Calculated properties

| compound | symmetry | case | theory | remark | result | experiment |
|---|---|---|---|---|---|---|
| Cu2Ga2TeS3 | C2 | - | HSE06 | - | calculated density 4.865 g/cm3; average nearest-neighbor distance ⟨d_NN⟩ 2.349 Å; lattice parameter a 12.15 Å; cell parameter along the b axis 5.519 Å; unit cell dimension c 5.571 Å; β angle of the conventional unit cell 116.4 deg | - |
| BaMgAl | I4/mmm | -2% uniaxial strain along [110] | HSEsol | - | near-Fermi-level density of states (DOS, window half-width ≈ 0.2 eV) 0.545 states/eV per atom; total energy per atom referenced to zero strain 1.824 meV/atom; uniaxial stress (tension positive) -1.020 GPa | - |
| In2AlN3 | P-3m1 | -2.4% biaxial strain parallel to (0001), zero out-of-plane strain | PBEsol | - | total energy per atom referenced to zero strain 22.14 meV/atom; average in-plane stress (tensile positive) -13.57 GPa | - |
| FeB2 | Pmmn | - | PET-OMat-S (machine-learned potential) | - | ΔE_f -0.27 eV atom⁻¹ | - |
| WRu2Ge | P4/mmm | - | PET-OMat-S (machine-learned potential) | - | ΔE_f -0.09 eV atom⁻¹ | - |
| GePbN2O | Cm | - | PBEsol | - | lowest ω_opt(Γ) (< 0 if imaginary) 86.39 cm^-1 | - |
| Ag2ScInS4 | I-4 | strained +2.4% in shear between [001] and [100] | AM05 | - | calculated smallest direct gap 1.620 eV | - |
| Cu3AuSn2 | P-3m1 | - | AM05 | - | ΔE_f 0.06 eV atom⁻¹ | - |
| CClF3 | Cmc2_1 | at p = 8 GPa | HSE06+D3 | without LO-TO splitting | highest Γ-point phonon frequency 1218 cm^-1 | - |
| HgZn2Te3 | P3m1 | - | HSE06 | - | cell volume per atom 31.1 Å³ per atom | - |
| CuSO4 | I-4 | - | PBEsol | - | cell volume per atom 13.1 Å³ per atom | CuSO4 (Pnma): volume 11.30 Å³/atom (diffraction) |
| AlSiCN | P3m1 | at p = 8 GPa | PBEsol | - | lowest ω_opt(Γ) (< 0 if imaginary) 241.2 cm^-1; average lattice thermal conductivity at 300 K 351.4 W/(m·K); lattice thermal conductivity perpendicular to the c axis at 300 K 392.4 W/(m·K); lattice thermal conductivity κ_L along c at 300 K 269.5 W/(m·K); isotopically pure lattice thermal conductivity κ_pure at 300 K, averaged over x, y and z 364.7 W/(m·K) | - |